Simulation summary

We ran DFT-PBE on a neutral Ba vacancy in rhombohedral BaTiO3 in R3m (under -1.6% of biaxial strain in the (0001) plane, 35-atom cell) and found that its net spin moment of the cell is 2 μB and its largest spin moment on one atom is 0.114 μB.

We ran DFT-PBEsol on RuCo₂(0 0 1) surface in #12 (11.4 Å film) and found that its net magnetic moment is 1.13 μB per atom.

When a neutral S interstitial in HfZrS4 in P-3m1 (36-atom cell) is calculated with DFT (LDA), the theoretical widest gap near the Fermi level is 0.261 eV and the theoretical gap between filled and empty levels is 0.261 eV.

When wurtzite GaP(112̄0) surface in #186 (5.8 Å film) is calculated with MACE-MPA-0 (machine-learned potential), the surface energy is 0.65 J/m². Experimentally, GaP (zinc-blende, F-43m) has a surface energy of 1.9 J/m² ((110) face).

We ran PW91 on MgCuO₂(0 0 1) surface in #141 (9.1 Å film) (remark: doubtful: it includes the strain energy of another functional's geometry) and found that its surface energy is 0.26 J/m².

When Hf₂CoCuGe₂(112̄0) surface in #160 (8.2 Å film) is calculated with DFT-r2SCAN, the ionization potential is 4.19 eV.

When a neutral H interstitial defect in MnPS₃ in #12 (30-atom cell) is calculated with rev-vdW-DF2, the theoretical widest gap near the Fermi level is 0.587 eV and the theoretical gap between filled and empty levels is 0.000 eV. In experiments on undoped MnPS3 (C2/m), the band gap is 3.0 eV.

We ran PBEsol+U on the (0 0 1) face of karrooite (MgTi₂O₅) in #63 (10.0 Å film) (remark: doubtful: it includes the strain energy of another functional's geometry) and found that its surface energy is 1.54 J/m².

We ran DFT-PBE on the (0001) surface of α-quartz SiO2 in P3121 (10.9 Å film) (remark: doubtful: it includes the strain energy of another functional's geometry) and found that its surface energy is 2.19 J/m². When SiO2 (quartz, P3121) is measured, the mean surface energy is 0.78 J/m² (powder).

We ran revPBE on AuSn₂(1 1 1) surface in #225 (11.5 Å film) (remark: doubtful: it includes the strain energy of another functional's geometry) and found that its surface energy is 0.23 J/m².

When TaSiC₂(101̄0) surface in #186 (13.9 Å film) is calculated with vdW-DF-cx, the density of states within about 0.2 eV of the Fermi level is 0.247 states/eV per atom.

When Mg₁₄SiGeN₁₂ in #23 is calculated with DFT-PBE, the mean electron effective mass is 0.20 electron masses.